[PET-OMat-S (machine-learned potential)] RbCsH₂Br₄ (I422): volume = 34.9 Å^3/atom
[PBEsol] Ir₂Hf₂La (I4/mmm): volume = 21.9 Å^3/atom
[vdW-DF-C09] KOsF6 (R-3): volume = 14.3 Å^3/atom [observed: volume = 15.14 Å³/atom (diffraction)]
[GFN1-xTB (tight binding)] Ge3C2 (Imm2): volume = 14.5 Å^3/atom
[vdW-DF3-opt1] IrRuMo₄WTa (Pmm2): volume = 15.5 Å^3/atom
[PBEsol] CoRhTi₄ (P4/mmm): volume = 14.3 Å^3/atom
[PBEsol] Cu₅Co₂ (Immm): volume = 11.1 Å^3/atom
[PBEsol] cubic perovskite rubidium cadmium trifluoride: volume = 17.3 Å^3/atom
[PBEsol] La₅NS₄ (I4/mmm): volume = 23.3 Å^3/atom
[HSE06] Cs6TeSO8F2 (F-43m): volume = 25.3 Å^3/atom
[rev-vdW-DF2] NbO₂I (Pnma): volume = 19.3 Å^3/atom
[HSE06+D3(BJ)] Sb₂SeTe₂ (P2/m): volume = 28.7 Å^3/atom [observed: Sb2SeTe2 (R-3m): volume = 30.32 Å³/atom (302 K, diffraction)]
[SevenNet-l3i5 (machine-learned potential)] CoNdGe₂ (Cmcm): volume = 18.8 Å^3/atom
[PBEsol] LaRuPbSi (P21/m): volume = 21.9 Å^3/atom
[r²SCAN] Al₃NiPt₂TiHf₂ (Amm2): volume = 16.3 Å^3/atom
[HSE06] A15 triniobium aluminide: volume = 17.2 Å^3/atom
[r²SCAN] NiCoIr₂Al₃Sc (Cm): volume = 13.4 Å^3/atom
[r²SCAN+rVV10] CrSbS3 (Pnma): volume = 20.3 Å^3/atom
[r²SCAN] Ir₈La₄Si₃Ge₅ (C2): volume = 18.3 Å^3/atom
[HSE06] PtRhTiMg (P4̄2m): volume = 15.0 Å^3/atom
[vdW-DF3-opt2] Ba₂CN₂Br₂ (C2/m): volume = 26.3 Å^3/atom
[rev-vdW-DF2] Zr₃HfSe₈ (R3̄m): volume = 25.9 Å^3/atom
[PET-MAD-S 1.6 (machine-learned potential)] NbTiSi₄ (F222): volume = 14.2 Å^3/atom
[r²SCAN] SrMgAu5 (I-4m2): volume = 20.2 Å^3/atom